Computed values

With r2SCAN, we obtain for AlMg12B17O39 [I-4] an enthalpy of formation of -2.79 eV per atom.
Calculations on the Os2Re6HfScHo2 (0001) surface [P3m1] with r2SCAN yield an E_surf of 2.53 J/m2.
Calculations on CuNaRb4O3 [C2/m] with HSE06 yield a theoretical E_g (direct) of 2.24 eV and a theoretical SOC-corrected band gap of 2.10 eV.
Calculations on Bi2K [P21/m] with r2SCAN+rVV10 yield an enthalpy of formation of -0.28 eV per atom.
Calculations on TiSi5N8 [P-6] with r2SCAN yield an enthalpy of formation of -1.29 eV per atom.
Experiment gives Fe2Ti (P63/mmc) a formation enthalpy of -81.6 kJ/mol (at 298 K, by solution calorimetry). Calculations on C15 Fe2Ti with r2SCAN yield an enthalpy of formation of -0.22 eV per atom.
With r2SCAN, we obtain for Fe4BAs2 [I4/mcm] an average surface energy of the equilibrium crystal shape of 0.65 J/m2, a surface area fraction of the dominant form on the equilibrium crystal shape of 80 %, an ECS flatness of 1, an elongation of the Wulff shape of 2.31, a sphericity of the Wulff shape of 0.77 and a formation energy E_f of 5 nm NPs of -0.016 eV per atom.
With HSE06+D3, we obtain for YSbO2S [Pnma] a magnetic moment of 0.00 Bohr magnetons per atom.
In the lab, As2S3 (auripigment (orpiment), P21/c) shows a density of 3.49 g/cm³. In the lab, As2S3 (phase not stated) shows a cohesive energy of 3.32 eV per atom (heats of formation). Calculations on anorpiment (diarsenic trisulfide) [P-1] with r2SCAN+rVV10 yield a density ρ of 3.31 g/cm³, an energy relative to competing phases of 6 meV atom⁻¹ and an atomisation energy per atom of 3.24 eV per atom.
With r2SCAN, we obtain for WPrN3 [Pnma] an enthalpy of formation of -1.10 eV per atom.
With r2SCAN+rVV10, we obtain for RuGa2KO6 [Cmcm] a maximum local magnetic moment of 1.60 μB, a J_s of 0.00 T and an E(lowest non-FM order) − E(FM) of -73 meV per magnetic atom.
Calculations on a neutral N vacancy defect (VN) in ZrPa3N4 [Cmmm] with r2SCAN yield a change in net magnetic moment per vacancy of 0.00 μB.
With r2SCAN, we obtain for CaYAlGeO6 [Pc] an average volume per atom of 10.3 Å³ per atom.
Calculations on KBa6Sr8GdO32 [P1] with r2SCAN yield an enthalpy of formation of -2.05 eV per atom.
Calculations on Cd4Hg3Se4S3 [I-4m2] with r2SCAN+rVV10 yield an enthalpy of formation of -0.52 eV per atom.
Calculations on CO2P2F10 [R-3m] with r2SCAN+rVV10 yield a hole self-trapping energy of 1.49 eV and a depth of the hole polaron level of 5.27 eV.
Calculations on InBa4As3Te [Cmmm] with r2SCAN+rVV10 yield a bulk modulus B of 36 GPa.
Calculations on the (001) surface of Ba3Zr2O6 [I4/mmm] with r2SCAN yield an E_surf of 0.52 J/m2.
With r2SCAN+rVV10, we obtain for cesium magnesium iodide [P63/mmc] a magnetic moment of 0.00 Bohr magnetons per atom.
Calculations on IrY15Ba32O48F16 [Cm] with r2SCAN yield an enthalpy of formation of -3.41 eV per atom.
With HSE06, we obtain for InZnF3 [Pm-3m] a theoretical energy band gap of 3.56 eV.
With r2SCAN, we obtain for Mg11GeSe8S4 [R-3m] an average volume per atom of 19.8 Å³ per atom.
With r2SCAN+rVV10, we obtain for W4Ba5O15 [P-3m1] (remark: the magnetic order is undecided) a magnetic moment of 0.01 Bohr magnetons per atom.
Calculations on the Cr3B2 (131) surface [Cmmm] with r2SCAN yield an E_surf of 2.80 J/m2.
Calculations on V3TlO9 [C2/c] with r2SCAN yield an enthalpy of formation of -2.16 eV per atom.
Measurements on ZrSi (phase not stated) find a density of 5.65 g/cm³ (X-ray density). With r2SCAN, we obtain for zirconium monosilicide [I41/amd] a density ρ of 5.62 g/cm³, an energy relative to competing phases of 10 meV atom⁻¹, an atomisation energy per atom of 6.15 eV per atom and a DOS(E_F) of 0.27 per eV per atom.
When GeO2 (phase not stated) is measured, the formation enthalpy is -580 kJ/mol (298 K). Calculations on germanium oxide [C2/m] with r2SCAN yield an enthalpy of formation of -1.74 eV per atom.
Calculations on Ba3(BO3)2 [R-3c] with r2SCAN yield an average volume per atom of 16.1 Å³ per atom.
Calculations on Ga2AgZr7 [P4/mmm] with r2SCAN yield a magnetic moment of 0.00 Bohr magnetons per atom.
Calculations on the (11-1) surface of NaLi6Pb8Cl24 [P-1] with r2SCAN (remark: perhaps lowered by a distortion) yield an E_surf of 0.23 J/m2.
Calculations on FeGa3O6 [P-1] with r2SCAN+U yield an enthalpy of formation of -2.02 eV per atom.
With r2SCAN+D4, we obtain for TeSe2 [P-3m1] a modulus of elasticity in shear of 18 GPa and a modulus of elasticity of 44 GPa.